Q: What does SCAN give for Ge₂STe (No. 6) (+1.6% equibiaxial strain in (100), other strain components zero)?
A: The electron effective mass m* is 0.27 m0.

Task: estimate the r²SCAN result for GeSi₃O₈ (No. 10).
Answer: electron effective mass m* 0.49 m0

Task: estimate the GFN1-xTB (tight binding) result for InAl₃As₄ (No. 160) (biaxial ε∥ = +1.6%, (0001) plane).
Answer: mean atomic volume 23.2 Å^3/atom

Q: What does PBEsol give for beta-Cr2N (P-31m) (+1.5% biaxial strain in the (0001) plane, other dimensions held)?
A: The mean NN distance is 1.919 Å, the minimum first-shell distance around N is 1.914 Å and the d_max from N to its first coordination shell is 1.937 Å.

Q: What does WC give for TaNbMo₄ (No. 216)?
A: The DOS within ~0.2 eV of EF is 1.163 states/eV per atom.

Task: estimate the rSCAN result for SbBP₂ (No. 156) (under an applied pressure of 1.5 GPa).
Answer: DOS within ~0.4 eV of EF 0.257 states/eV per atom

Task: estimate the PBEsol result for Sc₂GaN₃ (No. 164).
Answer: mean atomic volume 10.6 Å^3/atom

Task: estimate the PET-OMAD-S+D3(BJ) (machine-learned potential) result for Cu₃AgBr₄ (No. 215).
Answer: formation energy from the elements -0.31 eV/atom

Task: estimate the PBE result for Mo₆LiS₈ (No. 148).
Answer: formation energy from the elements -0.78 eV/atom

Task: estimate the PBEsol result for TlAuAs₂ (No. 123).
Answer: DOS within ~0.2 eV of EF 0.397 states/eV per atom and avg. Fermi velocity vF 8.059 10⁵ m/s

Q: What does SCAN give for GaAs?
A: The mean atomic volume is 22.8 Å^3/atom.
As measured, it has a volume of 22.59 Å³/atom (diffraction).

Task: estimate the PBEsol result for BaB₆ (No. 221) (+3% equibiaxial strain in (111), other strain components zero).
Answer: mean NN distance 1.978 Å, minimum first-shell distance around B 1.786 Å and d_max from B to its first coordination shell 1.808 Å